* GeSc2Te4 (space group C2/m): r2SCAN, without spin-orbit coupling, over all directions conduction-band effective mass 0.39 m_e
* InMg2N4P (space group Pmn2_1): AMSET without the carriers' screening of phonons (r2SCAN's bands fitted to HSE06's, with spin-orbit coupling) hole mobility at 900 K (AMSET) 1 cm²/Vs, maximum p-type power factor at 900 K from AMSET 3.8 μW/(cm K²), Seebeck coefficient calculated with AMSET at 900 K and a hole concentration of 10¹⁹ cm⁻³ 558 uV/K, ZT_max (p-type, T = 900 K, κph assumed) 0.30, hole drift mobility along the second-best axis at T = 900 K from AMSET 1 cm²/Vs, 1/τ_POP (holes, pure crystal, 900 K) 474.6 per ps
* GdNpTe4 (space group P4mm): DFT (r2SCAN) (remark: the magnetic order is undecided) net magnetization 1.83 μ_B/atom
* Ba2O6TeZn (space group Fm-3m): an optimally tuned hybrid with spin-orbit coupling calculated band gap 3.22 eV [measured: Ba2O6TeZn (12-layer polytype, R-3m): band gap = 3.52 eV (powder, UV-visible absorption)]
* K2MnSe2 (space group Ibam): hybrid DFT (HSE06) calculated minimum direct band gap 3.33 eV
* Hg2SiTe4 (space group I-4): r2SCAN+rVV10 bulk modulus B0 34 GPa
* OSc3Zr (space group P4/mmm): DFT (r2SCAN) D_calc 4.26 g/cm^3, E_compound − E_competing phases 110 meV/atom, crystal binding energy relative to isolated atoms 5.30 eV atom⁻¹, total DOS at the Fermi energy 1.02 per eV per atom
* La3B2N4 (space group Immm): r2SCAN, quasi-harmonic to first order average linear CTE at 300 K (r2SCAN) 7.9 10⁻⁶/K, r²SCAN mean coefficient of linear thermal expansion (CLTE) between 300 and 1000 K 9.05 10⁻⁶/K, mode-averaged Grüneisen parameter at 300 K calculated with the r²SCAN functional 1.56, constant-volume thermal pressure coefficient at 300 K from the r2SCAN functional 3.29 MPa/K
* NiO18V11 (space group P1): DFT (r2SCAN) spectral bandwidth of optical hyperbolicity 0.00 eV, C* 12, color coordinate L* 43, CIE a* 5, CIELAB b* -11, minimum ħω_p over polarizations 0.37 eV
* Pd3Rb2S4 (space group Fmmm): r2SCAN+rVV10 formation energy per atom -0.85 eV atom⁻¹
* Al2Pt5Sc(001) (space group I4/mmm): DFT (r2SCAN) surface energy 1.91 J/m²
* Ca4O5Sr (space group C2/m): DFT (r2SCAN) formation energy per atom -3.16 eV atom⁻¹
* BaSb8 (space group P-1): G₀W₀@r2SCAN G0W0 onset of fast impact ionisation for electrons 3.26 eV, calculated G₀W₀ bandgap Eg entering the impact ionisation rates 0.53 eV, hole energy at the onset of rapid impact ionization from G₀W₀ 2.8 eV, G0W0 electron lifetime at 15 eV above the CBM 0.42 fs
* FeGe2LaRh (space group I-4m2): DFT (r2SCAN) bulk modulus B0 111 GPa
* AgCsTe3Zr (space group Cmc2_1): r2SCAN+rVV10 volume per atom 33.4 Å³ per atom
* AlMg2Sc (space group P4mm): r2SCAN, at 300 K with vibrations equilibrium volume at 300 K (r2SCAN + phonons) 21.34 Å³ per atom
* Nb2O5 (space group C2): DFT (r2SCAN) net magnetization 0.00 μ_B/atom
* GaKSb4 (space group Pnma), temperature: 300: DFT (PBEsol) PBEsol phonon thermal conductivity in the c direction at 300 K from the Boltzmann transport equation 0.45 W/m-K
* L12 Cu3Au (space group Pm-3m), (110) surface: DFT (r2SCAN) workfunction 4.60 eV
* cubic Laves phase Ir2La: DFT (r2SCAN) modulus of elasticity in shear 68 GPa, Young's modulus 182 GPa
* ZrTi2Ni (space group Cmcm): DFT (r2SCAN) volume per atom 16.9 Å³ per atom
* Co2P (space group Pnma): DFT (r2SCAN) volume per atom 10.6 Å³ per atom [measured: volume = 10.92 Å³/atom (diffraction)]
* GdLa3O (space group Pm-3m): hybrid DFT (HSE06) calculated band gap 0.00 eV
* AgGaMg2S4 (space group I-42m), temperature: 300, mass of: Mg, mass: 86.6: Boltzmann equation in the hybrid HSE06, with Mg's mass set to 86.6 direction-averaged lattice thermal conductivity κ_lat at 300 K from the HSE06 phonon BTE with one element's atomic mass altered 3.98 W/m-K, κL along the highest-κL direction with one element's mass modified (BTE, HSE06, 300 K) 4.12 W/m-K, lowest directional κL at 300 K from the HSE06 phonon Boltzmann transport equation with one element's mass modified 3.92 W/m-K, κL,max/κL,min at 300 K (HSE06 phonon BTE, mass of one element altered) 1.05, average κL without isotope scattering at 300 K (HSE06 BTE, one element's mass modified) 4.05 W/m-K, mean frequency-normalised phonon broadening at 300 K from HSE06 Boltzmann transport with one element's atomic mass artificially changed 1.67 %
* rhombohedral CdO3Ti: hybrid DFT (HSE06) formation energy per atom -2.39 eV atom⁻¹ [measured: formation enthalpy = -1231 kJ/mol (298 K, Barin's thermochemical tables)]
* Mo5Nb (space group Cmmm): DFT (r2SCAN) volume per atom 16.0 Å³ per atom
* alpha-CuO6V2 (space group P-1): r2SCAN+U+rVV10 four-phonon scattering fraction for heat-carrying modes at 300 K from the Boltzmann transport equation with r2SCAN+U 11.6 %, mean free path at which the normalized cumulative κph reaches 0.5 at 300 K in r²SCAN+U BTE calculations 7.2 nm
* Ba5Nb2O11(021) (space group C2/c): DFT (r2SCAN) surface energy 0.83 J/m²
* NaMg4Ga (space group Pmma), (001) surface: DFT (r2SCAN) workfunction 2.87 eV
* double perovskite La2LiO6Ta: PBE0 volume per atom 12.9 Å³ per atom
* PdPt4Sb2 (space group I4/mcm), start: r²SCAN: G₀W₀@r2SCAN G0W0 quasiparticle lifetime of electrons 2 eV above the Fermi level 8.9 fs, electron inelastic mean free path λ at 2 eV in the G0W0 approximation 5.6 nm, τh at 2 eV (G₀W₀) 2.5 fs, G0W0 hole inelastic mean free path at 2 eV 0.4 nm, electron inelastic mean free path λ at 5 eV in the G0W0 approximation 1.38 nm
* O7SrV2Zn (space group P2_1/c): r2SCAN+U bulk modulus B0 65 GPa